Simulation summary

Formula, Space group, System, experiment, Functional, Remark, Result
CsSrScI₆, #149, -, -, PBEsol, -, bulk modulus 9 GPa
geversite (platinum diantimonide), -, ε_biax = -0.75% in the (001) plane, "unstrained PtSb2 (Pa-3): highest zone-centre phonon 202 cm⁻¹ (single crystal, 295 K, far-infrared reflectivity)", SevenNet-0 (machine-learned potential), without LO-TO splitting, highest zone-center phonon 162 cm⁻¹
Y4Si3GeO14, Pm, -, -, r2SCAN, -, mean electronic relative permittivity 3.164; long-wavelength refractive index (mean over directions) 1.779
ZrSe, #194, -, -, rev-vdW-DF2, -, formation energy -1.37 eV per atom
cupric oxide, #131, "uniaxial ε_[001] = +2.4%, ε_⊥ = 0", -, r2SCAN, -, phonon-limited resistivity at 300 K 34.5 μΩ cm
SrRhZnAl₂, #107, -, -, r2SCAN, -, volume 20.0 Å³ per atom
A15 Zr₃Sn, #223, -, volume 22.31 Å³/atom (diffraction), LAK, -, volume 23.5 Å³ per atom
RbTlTe, #160, -, -, r2SCAN, -, electron effective mass 0.41 electron masses